CuGaGe₂Y₂ [Imm2]
functional: r2SCAN
formation energy per atom: -0.8 eV atom⁻¹

NaSrHfSbO6 [F-43m]
functional: r2SCAN with the gap of HSE06, with independent particles
optical constant k of the film at 193 nm: 0.05
optical constant n of the film at a wavelength of 193 nm: 2.47

C₂RuSm [Cmcm]
functional: r2SCAN
bulk modulus K: 177 GPa

BaCuSe₃Y [Cmcm], bands: hse06, direction: fastest, kelvin: 300, field: 100, length: 50, deformation: 3
functional: ensemble Monte Carlo (on r2SCAN's valleys corrected by HSE06, with an input set by hand)
remark: with an input chosen by hand
average electron velocity over the first 50 nm at 100 kV/cm: 0.51 10⁷ cm/s
electron drift mobility in the field direction from Monte Carlo simulation: 61 cm²/Vs

Ba₂O₆SeSr [Fm3̄m]
functional: r2SCAN
calculated density: 6.07 g/cc
ΔE vs. competing phases: -46 meV atom⁻¹
cohesive energy of the solid: 4.86 eV atom⁻¹

Mg3Se2S [P-3m1], temperature: 300
functional: r2SCAN
highest principal lattice thermal conductivity (LTC) at 300 K from an r2SCAN phonon BTE calculation: 4.99 W/(m K)
κ_L (avg., isotopically pure, 300 K, r2SCAN-BTE): 4.99 W/(m K)
relative weight of four-phonon processes in the scattering of heat-conducting phonons at 300 K (r2SCAN Boltzmann transport): 10.7 %
Λ at κ_cum/κ_L = 0.5 (r2SCAN phonon BTE, 300 K): 20.1 nm
κ_lat along the a axis at 300 K from the phonon Boltzmann equation in r2SCAN: 4.99 W/(m K)
lattice thermal conductivity along the b axis at 300 K (BTE, r2SCAN): 4.99 W/(m K)

L12 Pd₃Ti
functional: r2SCAN
cell volume per atom: 15 A^3/atom
expt.: volume = 13.94 Å³/atom (diffraction)

MgAl7 [Fm-3m]
functional: LDA
bulk modulus K: 78 GPa